At the r2SCAN level, Ag2 Ca1 Te2 in No. 164 shows a bulk modulus B of 46 GPa. According to r2SCAN, As4 Ca3 Pd7 in No. 12 has a theoretical density of 7.65 g/cm3, a decomposition energy ΔE_d (compound minus competing phases) of 2 meV/atom, an atomization energy per atom of 4.14 eV atom⁻¹ and a density of states at the Fermi level of 0.45 per eV per atom. According to r2SCAN, B3 Be1 Ta4 in No. 38 has a magnetic moment per atom of 0.00 μB/atom. At the r2SCAN level, Gd1 Ni2 in No. 227 shows a tensile strain at maximum stress of 28 % and a theoretical tensile strength along a cube axis of 14.8 GPa. At the r2SCAN level, calcite-type indium orthoborate shows a bulk modulus B of 174 GPa. When it is measured, the bulk modulus is 158 GPa (synchrotron powder XRD in a diamond anvil cell at room temperature). At the r2SCAN level, As1 Ca2 F1 in No. 59 shows a bulk modulus B of 56 GPa. At the r2SCAN level, BaAl2Te2Se2 in Cccm shows a shear modulus G of 14 GPa and an E of 35 GPa. According to r2SCAN, Sc2WO6 in P42/mnm has a theoretical density of 5.82 g/cm3, a decomposition energy ΔE_d (compound minus competing phases) of 9 meV/atom and an atomization energy per atom of 6.87 eV atom⁻¹.